Simulation summary

[rigid-ion Morse (force field)] rutile germanium dioxide (remark: without LO-TO splitting): highest optical phonon frequency at Γ = 974 cm⁻¹; vs measured: highest zone-centre phonon 873 cm⁻¹ (rutile-type, 300 K, micro-Raman spectroscopy)
[PBEsol] rhombohedral Al4PAs3 (#160), (0001) in-plane biaxial strain of -1.5%: ΔE vs. the undeformed cell = 5.758 meV/atom, direction-averaged in-plane stress σ_ip (positive for tension) = -2.675 GPa
[PBE] orthorhombic TiWSn4 intermetallic (#43), +4.5% (001) biaxial strain, out-of-plane dimension fixed: density of states within about 0.4 eV of the Fermi energy = 0.671 states/eV per atom, ΔE vs. the undeformed cell = 56.80 meV/atom, direction-averaged in-plane stress σ_ip (positive for tension) = 8.087 GPa
[PBEsol] orthorhombic TiGeSi (#22), +1% (001) biaxial strain, out-of-plane dimension fixed: average nearest-neighbour interatomic distance = 2.579 Å, distance from silicon to the closest atom in its first coordination shell = 2.577 Å, maximum first-shell bond length around silicon = 2.841 Å
[r2SCAN] Pb2HfTiO6 (I4mm): wavenumber of the lowest-lying optical phonon at the Brillouin zone centre (negative if imaginary) = -27.30 cm⁻¹
[PBEsol] tetragonal SrFeCO2 (#123): magnetic moment per atom = 0.3 μB/atom
[GW (G₀W₀@PBE)] trigonal gallium aluminum phosphide (Ga2AlP3) (#156): calculated VBM–CBM gap = 2.1 eV
[PBE] trigonal strontium cadmium antimonide (SrCd2Sb2) (#164): wavenumber of the lowest-lying optical phonon at the Brillouin zone centre (negative if imaginary) = 42.47 cm⁻¹